| crystal | symmetry | system | theory | remark | result | experiment |
|---|---|---|---|---|---|---|
| ordered Hf₀.₅Ti₀.₅O₂ | No. 113 | +1% biaxial strain in the (001) plane, other dimensions held | DFT-PBEsol | without LO-TO splitting | highest-frequency Γ mode without LO–TO splitting 775 cm⁻¹ | - |
| BaCdAsF | P4/nmm | - | DFT-r2SCAN | - | theoretical density 6.083 g cm⁻³; ⟨dNN⟩ 2.721 Å; a-axis length 4.427 Å; lattice parameter c 9.574 Å; ⟨dNN⟩ (As site, 4-fold coordination) 2.786 Å | a = 4.401 Å (powder) |
| LaPtSbO6 | P-31c | - | DFT-HSE06 | - | calculated band gap Eg 4.24 eV | - |
| Ta₂Pd | No. 140 | on the lattice of Ta2Ni | rSCAN | - | DOS near EF (about ±0.2 eV) 0.859 states/eV per atom | - |
| Sn₈GePb₇ | No. 81 | -2.4% biaxial strain in the (110) plane | DFT-PBEsol | - | volume 35.8 Å3/atom | - |
| NbRh₃B | No. 221 | - | DFT-r2SCAN | - | volume 13.5 Å3/atom | - |
| MoIr₂ | No. 191 | - | DFT-PBEsol | - | volume 14.7 Å3/atom | - |
| kyanite (Al₂SiO₅) | No. 2 | - | HSEsol | - | calculated smallest direct gap 7.726 eV | band gap = 9.4 eV (kyanite, 300 K, normal-incidence specular reflectance) |